Calculated properties

| Crystal | Space group | Case | Functional | Remark | Computed E_gap [eV] | experiment |
|---|---|---|---|---|---|---|
| rock-salt BaTe | Fm-3m | (110) surface, 14.7 Å film | HSEsol | - | 1.95 | - |
| In | P63/mmc | (10-10) surface, 11.4 Å film | GGA-PBEsol | - | 0.00 | bulk In (I4/mmm): band gap 0 eV (a metal, no gap) |
| HfBaTe3 | Pnma | (100)-oriented surface, 8.0-Å-thick slab | GGA-PBEsol | - | 0.92 | - |
| ordered Mg0.5Zn0.5Se | P3m1 | (11-20)-oriented surface, 6.1-Å-thick slab | PBE0@PBE | - | 4.20 | - |
| ordered Zr0.5Ti0.5O2 | P21212 | (001)-oriented surface, 11.4-Å-thick slab | optB88-vdW | - | 2.46 | bulk Zr0.5Ti0.5O2 (alloy, Pbcn): band gap 3.65 eV (diffuse reflectance at room temperature) |
| BiSbSe3 | R3m | sheet, 1 layer | HSE | - | 1.22 | - |
| titanium dioxide(B) | C2/m | - | GGA-PBE | - | 2.75 | band gap 3.0 eV (TiO2 (B), n-type) |
| Fe2MnSi | Fm-3m | (110)-oriented surface, 5.8-Å-thick slab | GGA-PBEsol | doubtful | 0.00 | - |
| α-GeSe | Pnma | sheet, 2 layers | HSE06@PBE | - | 1.51 | GeSe (Pnma): band gap 1.26 eV (nanostructure, 4 layers, diffuse reflectance) |
| CdPb4Te5 | I4/m | (110)-oriented surface, 7.1-Å-thick slab | HSE | - | 1.46 | - |
| CuNiIr | P3m1 | - | WC | - | 0.00 | - |
| RbMo3Te3 | P63/m | (0001) surface, 4.6 Å film | GGA-PBE | - | 0.19 | - |
| GeSc2SeTe3 | Imm2 | - | HSE | - | 0.69 | - |
| MoTiC2 | R-3m | - | GGA-PBEsol | - | 0.00 | - |
| FeAgAs | P4/nmm | (001)-oriented surface, 18.3-Å-thick slab | r²SCAN | doubtful | 0.00 | - |
| Ge3C | R3m | (11-20)-oriented surface, 7.1-Å-thick slab | GGA-PBE | - | 0.00 | - |